Computed values

## zinc-blende CdS
MS2 results
volume: 25.3 Å³/atom
lab value: volume 24.81 Å³/atom (diffraction)

## CsCrP2Se7 (C2), +0.5% uniaxial strain along [100]
MACE-MPA-0 (machine-learned potential) results
volume: 31.3 Å³/atom